Compound & Symmetry & Case & experiment & Theory & Result \\
\hline
NaAsSeTe & R3m & - & - & PET-MAD-S 1.6 (machine-learned potential) & c44 11.74 GPa; ν_VRH 0.336; longitudinal acoustic velocity (polycrystalline average) 3.353 km s⁻¹; transverse elastic wave velocity in the polycrystal 1.667 km s⁻¹; θD^el 187.9 K \\
face-centered cubic iridium & - & - & melting point = 2713 K (Pirani technique) & r²SCAN & near-Fermi-level density of states (DOS, window half-width ≈ 0.2 eV) 0.882 states/eV per atom; average vF 8.176 10⁵ m/s; temperature of fusion (T_fus) 2352 K \\
La3PbAs3S & P-6m2, #187 & - & - & GGA-PBEsol & computed Eg 0.00 eV \\
HgZnS2 & R3m & -2.4% biaxial strain in the (11-20) plane & - & GGA-PBEsol & cell parameter along the c axis 19.19 Å; volumetric mass density 6.317 g/cc; average nearest-neighbor distance 2.352 Å; shortest Zn–X distance (X in the first shell) 2.286 Å; largest Zn–ligand distance in the first coordination shell 2.382 Å; perpendicular strain ε⊥ along the (11-20) normal 2.536 % \\
MgCdAsCl & R3m, #160 & external pressure of 1 GPa & - & GGA-PBEsol & mean atomic volume 26.9 A^3/atom \\
Si2GeSn & P3m1, #156 & -3% (0001) biaxial strain & - & PET-OMat-S (machine-learned potential) & strain energy per atom 2.515 meV atom⁻¹; average in-plane stress (σxx + σyy)/2 (tensile > 0) -0.759 GPa \\
InGa3O6 & R3 & -1.2% uniaxial strain along [0001] & - & GGA-PBE & strain energy per atom 1.118 meV atom⁻¹; uniaxial normal stress (compression negative) -2.735 GPa \\
BAlAsSb & P3m1 & - & - & SCAN & directionally averaged hole effective mass (harmonic mean) 0.235 m_e \\
PbSnSTe & R3m, #160 & - & - & DFT-LDA & volumetric mass density 5.735 g/cc; average nearest-neighbor distance 2.804 Å; length of lattice vector a 4.031 Å; cell parameter along the c axis 29.97 Å; average nearest-neighbor distance at the 3-coordinate Sn site 2.663 Å \\
CuMg2O3 & Immm, #71 & - & - & GGA-PBE & volumetric mass density 4.601 g/cc; average nearest-neighbor distance 2.117 Å; length of lattice vector a 3.018 Å; b 4.243 Å; cell parameter along the c axis 9.028 Å; average nearest-neighbor distance at the 6-coordinate Cu site 2.146 Å \\
ScGaO3 & R3c, #161 & at the lattice parameters of GaAlO3 & - & GGA-PBE & computed Eg 5.36 eV \\
wurtzite ZnSe & P63mc & - & ZnSe (F-43m): longitudinal speed of sound = 4.58 km/s, transverse speed of sound = 2.46 km/s, Debye temperature = 273 K; ZnSe (zinc blende, F-43m): Poisson's ratio = 0.28 & MACE-MPA-0+D3(BJ) (machine-learned potential) & c44 22.85 GPa; ν_VRH 0.327; longitudinal acoustic velocity (polycrystalline average) 4.406 km s⁻¹; transverse elastic wave velocity in the polycrystal 2.236 km s⁻¹; θD^el 262.7 K \\